HSE06 predicts that Mn$_{4}$HgTe$_{4}$ (I4/mmm) has a calculated minimum direct energy gap of 2.18 eV and a calculated band gap including spin-orbit coupling of 1.63 eV.
HSE06 gives Mo$_{2}$MgO$_{4}$ (Fd$\bar{3}$m) a calculated minimum direct energy gap of 2.59 eV.
HSE06 predicts that ZB GaAs has a calculated minimum direct energy gap of 1.28 eV, a calculated band gap including spin-orbit coupling of 1.17 eV, a crystal density of 5.24 g/cm^3 and an E$_{hull}$ (compound itself excluded from the hull) of -451 meV atom⁻¹. In the lab, it shows a band gap of 1.4 eV (300 K), a band gap of 1.43 eV (sphalerite, at Γ) and a density of 5.35 g/cm³ (cubic).
r2SCAN+rVV10 gives PtSi2As4 (P-3) a calculated minimum direct energy gap of 0.72 eV.
HSE06 gives SnCs$_{4}$Te$_{4}$ (I$\bar{4}$2m) a calculated minimum direct energy gap of 2.56 eV.
r2SCAN predicts that MoZn$_{2}$O$_{5}$ (P2$_{1}$2$_{1}$2$_{1}$) has a calculated minimum direct energy gap of 2.86 eV.
r2SCAN gives ZrZn$_{2}$O$_{4}$ (Pc) a calculated minimum direct energy gap of 1.80 eV.
r2SCAN+U gives VGa$_{3}$O$_{6}$ (R$\bar{3}$) a calculated minimum direct energy gap of 1.42 eV.
r2SCAN predicts that ordered LiIn$_{0.5}$Al$_{0.5}$Ge (P$\bar{4}$m2) has a calculated minimum direct energy gap of 0.62 eV.
r2SCAN predicts that ScZr3N5 (C2/m) has a calculated minimum direct energy gap of 1.06 eV.
HSE06 gives Ti2Si2O7 (C2/m) a calculated minimum direct energy gap of 3.18 eV, a crystal density of 3.62 g/cm^3 and an E$_{hull}$ (compound itself excluded from the hull) of 22 meV atom⁻¹.
HSE06 gives V$_{3}$ZnLi$_{6}$O$_{3}$H$_{6}$F$_{23}$ (R3) a calculated minimum direct energy gap of 5.81 eV, a crystal density of 1.15 g/cm^3 and an E$_{hull}$ (compound itself excluded from the hull) of 36 meV atom⁻¹.
r2SCAN+U predicts that Fe$_{2}$NiO$_{4}$ (Imma) has a calculated minimum direct energy gap of 1.88 eV.
r2SCAN+U+rVV10 predicts that InCoTeO$_{5}$ (P2$_{1}$) has a calculated minimum direct energy gap of 2.42 eV.
HSE06 predicts that Be2ZnP2 (P-4m2) has a calculated minimum direct energy gap of 2.01 eV.
HSE06 predicts that CoZnSr$_{2}$O$_{4}$ (P3$_{1}$21) has a calculated minimum direct energy gap of 2.89 eV and a crystal density of 4.95 g/cm^3.
vdW-DF-cx gives Si$_{3}$PCl (Pmn2$_{1}$) a calculated minimum direct energy gap of 0.98 eV.
r2SCAN+rVV10 predicts that CuRuO5 (Cmcm) has a calculated minimum direct energy gap of 0.30 eV.
HSE06 predicts that Os$_{2}$Ca$_{2}$O$_{7}$ (Fd$\bar{3}$m) has a calculated minimum direct energy gap of 1.73 eV. Experimentally, Os2Ca2O7 (Imma) has an optical gap of 0.24 eV (roughly, a direct gap, at 20 K, by linear extrapolation of optical conductivity, on a polycrystal).
HSE06 predicts that ordered IrAs$_{0.5}$P$_{1.5}$ (P2$_{1}$) has a calculated minimum direct energy gap of 2.07 eV and a calculated band gap including spin-orbit coupling of 1.25 eV.
r2SCAN+U gives VCuKOF$_{5}$ (Cc) a calculated minimum direct energy gap of 0.94 eV.
HSE06 gives CuBaO$_{2}$ (Pnma) a calculated minimum direct energy gap of 3.20 eV, a crystal density of 5.96 g/cm^3 and an E$_{hull}$ (compound itself excluded from the hull) of 47 meV atom⁻¹.
HSE06 predicts that TlKGe$_{2}$Te$_{3}$ (P2$_{1}$3) has a calculated minimum direct energy gap of 1.75 eV and a calculated band gap including spin-orbit coupling of 1.42 eV.
HSE06 gives ZnHg$_{2}$O$_{2}$ (C2) a calculated minimum direct energy gap of 1.74 eV and a calculated band gap including spin-orbit coupling of 0.31 eV.
HSE06 predicts that AlBeAsTe (Pmn2$_{1}$) has a calculated minimum direct energy gap of 2.29 eV.
HSE06 gives PbLi$_{4}$O$_{4}$ (Cmcm) a calculated minimum direct energy gap of 3.00 eV and a calculated band gap including spin-orbit coupling of 3.02 eV.
HSE06 predicts that Rb2LiSc3S6 (R-3m) has a calculated minimum direct energy gap of 3.55 eV.
HSE06 predicts that BiB3O6 (C2) has a calculated minimum direct energy gap of 5.84 eV.
r2SCAN gives HfMg$_{4}$N$_{4}$ (P$\bar{1}$) a calculated minimum direct energy gap of 1.00 eV.
r2SCAN gives GaBa$_{2}$Se$_{3}$ (C2/c) a calculated minimum direct energy gap of 2.06 eV.
HSE06 gives B$_{3}$O$_{3}$N (Pmc2$_{1}$) a calculated minimum direct energy gap of 9.51 eV.
r2SCAN+rVV10 gives Bi$_{2}$SiTe$_{5}$ (P$\bar{1}$) a calculated minimum direct energy gap of 0.84 eV.